Computed values

ruthenium niobium telluride Ru3Nb3Te8 (R3) | r²SCAN+rVV10 | cell volume per atom: 25.9 Å3/atom
lithium manganese oxide Li2MnO3 (R-3m) | r²SCAN+U | cell volume per atom: 11.2 Å3/atom; vs experiment: Li2MnO3 (C2/m): volume = 8.24 Å³/atom (diffraction)
cesium rubidium oxide CsRbO (P-62m) | r²SCAN+rVV10 | cell volume per atom: 25.1 Å3/atom
iron chromium chloride FeCrCl4 (P-1) | r²SCAN+U | cell volume per atom: 23.5 Å3/atom
cubic CaHfF6 | r²SCAN | cell volume per atom: 19.2 Å3/atom
VF3 (R-3c) | r²SCAN+U+rVV10 | cell volume per atom: 11.9 Å3/atom; vs experiment: volume = 12.95 Å³/atom (diffraction)
lithium mercury chromium oxide Li2HgCr2O8 (C2/m) | r²SCAN | cell volume per atom: 12.3 Å3/atom
magnesium manganese nitride MgMnN2 (I4_1/amd) | r²SCAN | cell volume per atom: 9.2 Å3/atom
strontium calcium tin selenide Sr2CaSnSe4 (Cm) | r²SCAN | cell volume per atom: 29.4 Å3/atom
tantalum molybdenum selenide Ta3MoSe2 (P4mm) | r²SCAN+rVV10 | cell volume per atom: 18.7 Å3/atom
YScSi3 (Cmcm) | r²SCAN | cell volume per atom: 18.5 Å3/atom
cryolite-type sodium yttrium chloride | GGA-PBE | cell volume per atom: 26.3 Å3/atom; vs experiment: volume = 25.23 Å³/atom (293 K, diffraction)
titanium vanadium aluminum carbide TiV3Al2C2 (P3m1) | r²SCAN | cell volume per atom: 12.3 Å3/atom
potassium chromium sulfide K2Cr3S4 (Fmmm) | r²SCAN+rVV10 | cell volume per atom: 22.4 Å3/atom
RbMn2AsO (I4mm) | r²SCAN | cell volume per atom: 20.9 Å3/atom
RuOBr2 (Immm) | r²SCAN | cell volume per atom: 21.8 Å3/atom